| Formula | Symmetry | Case | observed | Functional | Remark | Result |
|---|---|---|---|---|---|---|
| VN (vanadium mononitride) | P6₃mc, hexagonal | - | - | LDA | - | density of electronic states g(E) within roughly 0.2 eV on either side of the Fermi level 0.507 states/eV per atom; mean carrier speed at the Fermi energy 2.185 10⁵ m/s |
| CdSnTe₂ | P4mm, tetragonal | - | - | rev-vdW-DF2 | - | cell volume per atom 32.0 Å3/atom |
| Mg₃Co₅O₈ | P3m1, trigonal | - | - | MACE-MPA-0 (machine-learned potential) | not the ground state | cell volume per atom 12.3 Å3/atom |
| InBSbAs | R3m, rhombohedral | - | - | r²SCAN | - | cell volume per atom 21.8 Å3/atom |
| SbGaSe₂Te | C2/m, monoclinic | +3% biaxial strain in the (100) plane | - | r2SCAN+D3(BJ) | - | cell volume per atom 26.8 Å3/atom |
| KCrBi₂O₇ | C2, monoclinic | - | - | PBE+U | doubtful | density of electronic states g(E) within roughly 0.4 eV on either side of the Fermi level 0.397 states/eV per atom |
| GeSb₂Se₂Te₂ | - | freestanding sheet, +1.5% uniaxial strain along a shortest lattice vector | - | HSE06 | doubtful: the step to a band edge, which was taken from another method's bands, may not hold here | theoretical minimum direct band gap 0.924 eV |
| SnSi₂N₄ | P2₁/m, monoclinic | - | - | HSE06@PBE | - | theoretical bandgap 3.63 eV |
| EuRh₂As₂ | I4/mmm, tetragonal | on the lattice of EuFe2As2 | - | PW91 | - | theoretical bandgap 0.00 eV |
| Hf₂TiCN₂ | Imm2, orthorhombic | - | - | PBE | - | density of electronic states g(E) within roughly 0.2 eV on either side of the Fermi level 0.323 states/eV per atom |
| CrFeB₈ | P2/m, monoclinic | +2.4% biaxial strain in the (001) plane | - | PBEsol | - | strain energy Es 14.76 meV per atom; mean in-plane normal stress in the tension-positive convention 13.63 GPa |
| Hf3ZrO8 | Pm-3m | - | - | HSE06@PBE | - | theoretical bandgap 5.36 eV |
| ZrSiC₂ | R3m, rhombohedral | - | - | PET-OMAD-S (machine-learned potential) | doubtful: the cell is unstable against strain in DFT | compression modulus 160 GPa |
| Sb₆Se₂Te₇ | C2/m, monoclinic | - | - | rSCAN | doubtful: it includes the strain energy of another functional's geometry | formation energy from the elements -0.14 eV per atom |
| 24R-zinc(II) sulfide | - | +2% uniaxial strain along [0001] | unstrained ZnS (16-layer polytype, P63mc): volume 19.78 Å³/atom (diffraction) | CHGNet 0.3.0+D3(BJ) (machine-learned potential) | - | cell volume per atom 19.7 Å3/atom |
| Al₃B₅P₈ | P3m1, trigonal | - | - | PBE+D3(BJ) | - | cell volume per atom 14.1 Å3/atom |
| ZnSnP₂ (zinc tin diphosphide) | Fdd2, orthorhombic | I-4 order | ZnSnP2 (I-42d): band gap 1.45 eV (298 K) | HSE06@PBE | - | theoretical bandgap 1.83 eV |
| Na₂VMoO₄ | C2/m, monoclinic | +3% biaxial strain in the (010) plane | - | PBEsol | doubtful | cell volume per atom 10.6 Å3/atom |
| InGaN₂ | P3m1, trigonal | -1% uniaxial strain along [11-20] | - | PBEsol | - | strain energy Es 0.853 meV per atom; σ (uniaxial, tension positive) -1.974 GPa |
| InCo₃BiS₂ | R3̄m, rhombohedral | +3% biaxial strain in the (0001) plane | - | PBEsol | - | density of electronic states g(E) within roughly 0.2 eV on either side of the Fermi level 0.506 states/eV per atom; spin polarisation near the Fermi level 25.40 %; maximum local spin moment 0.310 μ_B; strain energy Es 17.36 meV per atom; mean in-plane normal stress in the tension-positive convention 5.700 GPa |
| Ti₅Al₂C₃ MAX phase | - | - | - | CHGNet 0.3.0 (machine-learned potential) | - | cell volume per atom 13.2 Å3/atom |
| LiCdAuSn | F-43m | - | - | PET-MAD-S 1.6 (machine-learned potential) | - | elastic modulus C11 67.30 GPa; elastic modulus C12 67.26 GPa; elastic modulus C44 27.62 GPa |
| TiO₂ (titania) | P3₂21, trigonal | - | TiO2 (P42/mnm): volume 10.39 Å³/atom (300 K, diffraction) | Buckingham (force field) | - | cell volume per atom 21.4 Å3/atom |
| TaMoRe₂ | P2/m, monoclinic | - | - | PBE | - | formation energy from the elements -0.05 eV per atom |
| Co₂GeS₂Se | P2₁, monoclinic | -2.4% biaxial strain in the (010) plane | - | PBEsol | - | maximum first-shell Se–neighbour separation r_max 2.357 angstrom; lattice strain Δd/d0 of the (010) planes 0.937 % |
| TiSi3O8 | C222 | - | - | HSE06 | - | theoretical bandgap 4.84 eV |
| TiZrC₂ | P6₃mc, hexagonal | - | - | PET-OMat-S (machine-learned potential) | - | Hill shear modulus 43.32 GPa; Young's modulus (Voigt–Reuss–Hill average) 118.5 GPa; elastic modulus C11 221.6 GPa; elastic modulus C12 189.2 GPa; elastic modulus C13 94.20 GPa; elastic modulus C33 187.5 GPa |
| marcasite-type ruthenium diarsenide | - | -0.75% uniaxial strain along [010] | - | PBE | doubtful | reciprocal of the direction-averaged inverse hole effective mass 0.194 mₑ |
| PbSi₂Ge₃ | Cm, monoclinic | - | - | PET-OMAD-S (machine-learned potential) | - | lowest optical-branch frequency at the BZ center (negative for an imaginary mode) 28.58 cm-1 |
| Hf₃P₂Se₂S | Amm2, orthorhombic | at 3 GPa | - | PET-OMat-S (machine-learned potential) | - | cell volume per atom 19.9 Å3/atom |
| Sc₂CaHfO₆ | R3, rhombohedral | - | - | HSE06 | - | theoretical bandgap 6.28 eV |
| In3GaAs2Sb2 | Cm | - | - | LDA | - | cell volume per atom 29.1 Å3/atom |